Calculated properties

Crystal; Space group; System; Functional; Remark; Result; experiment
Heusler HfPd2Sn; Fm-3m; +1.6% biaxial strain in the (001) plane; SevenNet-l3i5 (machine-learned potential); -; mean atomic volume 18.0 Å3/atom; -
hafnium(IV) silicate; I4₁/amd; -; LDA; -; mean atomic volume 10.6 Å3/atom; volume 10.73 Å³/atom (diffraction)
CaRhZn; Imma; -; LDA; -; electronic density of states near the Fermi level (within about 0.2 eV) 0.471 states/eV per atom; -
Al₃P₂As; I4̄m2; -; PBEsol; -; "softest optical mode frequency at q = 0 (negative if unstable) 101.4 cm⁻¹; ⟨ε∞⟩ 8.714; orientation-averaged phonon thermal conductivity at 300 K 42.60 W m⁻¹ K⁻¹; phonon thermal conductivity κph in the plane normal to c at 300 K 48.04 W m⁻¹ K⁻¹; average κL at 300 K (isotopically pure) 42.60 W m⁻¹ K⁻¹; static refractive index n(0) averaged over directions 2.952"; -
Sc2IrCu; Fm-3m; +2.4% biaxial strain in the (110) plane, other dimensions held; MACE-MPA-0 (machine-learned potential); without LO-TO splitting; highest optical phonon frequency at Γ 199 cm⁻¹; -
LiNi2P2; Fmmm; -; HSE06; -; mean atomic volume 12.6 Å3/atom; LiNi2P2 (I4/mmm): volume 13.04 Å³/atom (diffraction)
TiMoSi₂C₄; P3m1; at 8 GPa; optB88-vdW; -; mean atomic volume 11.4 Å3/atom; -
ordered Hf₀.₅Ti₁.₅SiC₃; P3m1; +1.5% biaxial strain in the (0001) plane, other dimensions held; r2SCAN; doubtful; static k value 21.1; -
Ni9FeSn2; Immm; -; PBEsol; -; bulk modulus K 196 GPa; -
ordered Rb₁.₇₅Li₀.₂₅O; P4̄3m; -; HSE06; -; enthalpy of formation -0.85 eV/atom; -
plumbous oxide; Pnma; -; DD-r²SCANH+SOC; -; calculated bandgap energy 2.78 eV; PbO (phase not stated): band gap 2.8 eV
ordered Mg₀.₅Zn₀.₅Se₀.₇₅Te₀.₂₅; C2; -; PBEsol; without LO-TO splitting; highest optical phonon frequency at Γ 286 cm⁻¹; -